Simulation summary

crystal, symmetry, method, remark, theoretical band gap [eV], experimental value
CaLi₄F₆, "P4/mmm, no. 123", hybrid DFT (HSE06), -, 9.23, -
Ni3TeO6-type WFeMn₂O₆, -, PBE0, -, 2.95, -
Li2MoTe3, Pc, DFT (r2SCAN), -, 0.52, -
CrSeAt, "Pmmn, no. 59", hybrid DFT (HSE06), -, 0.57, -
DyYbHf, Pmmn, DFT (r2SCAN), 4f levels left out, 0.00, -
CsCl-type caesium iodide, "Pm3̄m, no. 221", r2SCANh, -, 5.03, band gap 6.2 eV
OsInO₄, "P2/c, no. 13", hybrid DFT (HSE06), -, 2.14, -
MnHgS₂, "C2/m, no. 12", hybrid DFT (HSE06), -, 1.47, -
MnLiAs, "P4/nmm, no. 129", r2SCANh, -, 1.47, -
LiPN₂, "Pca2₁, no. 29", hybrid DFT (HSE06), -, 5.58, -
VAg₂Cs₄PS₈, "P1̄, no. 2", hybrid DFT (HSE06), -, 2.56, -
cobalt monoboride (CoB), "P6̄m2, no. 187", DFT (r2SCAN), -, 0.00, "CoB (Pnma): band gap 0 eV (a metal, no gap)"